Q: What does r2SCAN give for tetragonal Na2FeAgAs2 (sodium iron silver arsenide) (P-4m2)?
A: The volume is 20.4 Å³/atom.

Task: estimate the r2SCAN result for orthorhombic intermetallic Ag3Sn (Pmm2).
Answer: volume 19.1 Å³/atom
As measured, Ag3Sn (Pmmn) has a volume of 18.49 Å³/atom (diffraction).

Task: estimate the r2SCAN result for tetragonal NaMgAs (sodium magnesium arsenide) (P4/nmm).
Answer: volume 22.7 Å³/atom
Experiment gives it a volume of 23.26 Å³/atom (diffraction).

Task: estimate the r2SCAN result for hexagonal CeRu3B2 (cerium ruthenium boride) (P6/mmm).
Answer: volume 13.1 Å³/atom
In experiments on CeRu3B2 (P6/mmm), the volume is 13.19 Å³/atom (diffraction).